- keithconnite (Pd20Te7), substitutional Br on the Te site (Br_Te) (12-fold site), 1/14 substitution: GGA-PBEsol lattice constant a 11.84 Å, lattice constant c 11.07 Å, mean distance from the doped site to its 12 nearest neighbours 2.924 Å, change in volume per atom -0.320 %
- In3Ga2As2Sb3 (R3m): r²SCAN lattice constant a 4.392 Å, lattice constant c 53.84 Å
- Zn3HgSe4 (P3m1), substitutional Ga on the Hg site (Ga_Hg), 1/4 substitution: r²SCAN lattice constant a 4.062 Å, lattice constant c 13.57 Å, mean distance from the doped site to its 4 nearest neighbours 2.494 Å, change in volume per atom -0.341 %
- Pd3IrGe2Si2 (Pm), substitutional As on the Ge site (As_Ge) (site 2 of 2), As doping level: 12.5%: r²SCAN lattice constant a 5.613 Å, lattice constant b 3.531 Å, lattice constant c 6.196 Å, mean distance from the doped site to its 8 nearest neighbours 2.662 Å, change in volume per atom 0.371 %
- Cs3HSe2O8 (C2/m): HSE lattice constant a 11.43 Å, lattice constant b 6.353 Å, lattice constant c 8.838 Å, β of the conventional cell 116.0 °; vs measured: a = 10.901, b = 6.391, c = 8.448 Å (295 K, powder X-ray diffraction, on the paper's own axes)
- A15 Ta3Au (Pm-3n), Re substituting for Ta, 1 in 24: r²SCAN lattice constant a 5.199 Å, mean distance from the doped site to its 14 nearest neighbours 2.998 Å, change in volume per atom -0.653 %
- Hf3MgN4 (Pm-3m): r²SCAN lattice constant a 4.486 Å
- ilmenite TiNiO3 (R-3), substitutional Ag on the Ni site (Ag_Ni), 1/8 substitution: r²SCAN (remark: not the ground state) lattice constant a 5.053 Å, lattice constant c 13.85 Å, mean distance from the doped site to its 6 nearest neighbours 2.227 Å, change in volume per atom 2.044 %